Zn2SnSe4 (space group No. 82), external pressure of 1.5 GPa by OFR2 → calculated smallest direct gap 1.031 eV
Na2ZrF6 (space group P-62m) by HSE06 → calculated smallest direct gap 9.141 eV
BaCa2S3 (space group No. 71) by DD-RSH-CAM → calculated smallest direct gap 3.491 eV
rhombohedral aluminum carbide, -1% isotropic strain within the (10-10) plane by optB88-vdW → calculated smallest direct gap 2.060 eV
BeCd2Zn5Se8 (space group No. 160) by r2SCAN0+SOC → calculated smallest direct gap 2.759 eV
NaKH2 (space group No. 160) by MS2 → calculated smallest direct gap 3.791 eV
Zn2ZrO4 (space group No. 74) by HSE06 → calculated smallest direct gap 4.350 eV
GaAl3B2As6 (space group No. 156) by HSE06 → calculated smallest direct gap 0.958 eV
NaRbSe (space group No. 129) by HSE06 → calculated smallest direct gap 2.268 eV
Al3GaO6 (space group No. 7), uniaxially strained by +2% along [010], zero transverse strain by AM05 → calculated smallest direct gap 4.420 eV [measured: Al3GaO6 (alloy, R-3c): band gap 7.88 eV (film, XPS energy-loss onset)]
CdZnS2 (space group P63mc) by DSH → calculated smallest direct gap 2.901 eV
dipotassium ditelluride (space group No. 55) by revPBE0 → calculated smallest direct gap 2.319 eV
In2TeS (space group No. 31) by HSE06 → calculated smallest direct gap 1.714 eV
BaSrCa2P2O (space group No. 107), uniaxially strained by +1% along [001], zero transverse strain by LDA → calculated smallest direct gap 0.569 eV
SrCuBiS3 (space group Cmcm) by HSE06 → calculated smallest direct gap 2.432 eV
NaZn2GaO4 (space group I-42m), +2% biaxial strain in the (110) plane by HSE12 → calculated smallest direct gap 3.793 eV
AsH (space group No. 8) by rev-vdW-DF2 → calculated smallest direct gap 0.424 eV
K2BaTa2O7 (space group No. 139), external pressure of 4 GPa by r2SCAN+SOC → calculated smallest direct gap 2.882 eV
ilmenite-type zinc metagermanate, -2.4% isotropic strain within the (0001) plane by DSH → calculated smallest direct gap 6.289 eV
ScInN2 (space group No. 59) by HSE06 → calculated smallest direct gap 3.184 eV
CaMg5As4 (space group No. 164) by HSE06 → calculated smallest direct gap 1.987 eV
SiBr4 (space group I-42m) by vdW-DF2 → calculated smallest direct gap 3.515 eV
MgPb2ZnSe4 (space group No. 111) by r2SCAN → calculated smallest direct gap 1.577 eV
InGaMo2O8 (space group P-3m1) by TM → calculated smallest direct gap 2.799 eV